Compound	Symmetry	Case	Functional	Volume [Å3/atom]	measured
Sn2STe	Cm	-	PBEsol	27.1	-
Pt3CuAl2	P3m1	-	OFR2	14.5	-
MoSi2-type Ti2Pd	-	-2.25% axial strain in the [100] direction	PBEsol	15.4	unstrained Ti2Pd (I4/mmm): volume 16.00 Å³/atom (diffraction)
Ge3Si2C	I-4m2	-1% biaxial strain in the (001) plane	PET-MAD-S 1.6 (machine-learned potential)	17.8	-
Ga2Al5P4As3	R3m	-	PET-MAD-S 1.6 (machine-learned potential)	21.5	-
TaRh2Al	P4/mmm	-	PBEsol	14.3	-
Ga2AlAsSb2	P3m1	-	PBEsol	26.8	-
In3AlN3As	P3m1	-	PBEsol	17.0	-
GeSi4C4Sn	I-4	+0.75% axial strain in the [001] direction	vdW-DF2	14.1	-
VCo3Si4	R3	-	PBEsol	11.3	-
Hg4Se3Te	Amm2	-	r²SCAN+D3(BJ)-ATM	30.6	-
CsCd2	Imma	-	LDA	33.0	-